Simulation summary

H2V2O5 (C2/m) by DFT-PBEsol => mean atomic volume 9 Å³/atom
LuNiSi2 (Cmcm) by SevenNet-l3i5 (machine-learned potential) (remark: doubtful: it relaxed to a cell whose proportions differ from the given one's by over 8%) => mean atomic volume 16 Å³/atom
MoB3 (R-3m) by DFT-r2SCAN => mean atomic volume 9 Å³/atom
CO2 (P42/mnm), at 4 GPa by rVV10 => mean atomic volume 11 Å³/atom; vs measured: CO2 (Pa-3) at ambient pressure: volume 14.82 Å³/atom (150 K, diffraction)
tetragonal MoWSi4 (No. 129), (001) in-plane biaxial strain of -1% by SevenNet-l3i5 (machine-learned potential) => mean atomic volume 13 Å³/atom
rhombohedral W2GaC (No. 160) by DFT-PBEsol => mean atomic volume 13 Å³/atom
rhombohedral LaCuN3 (No. 166) by MACE-MPA-0 (machine-learned potential) => mean atomic volume 13 Å³/atom
orthorhombic ZrV2N (No. 65) by SevenNet-l3i5 (machine-learned potential) => mean atomic volume 14 Å³/atom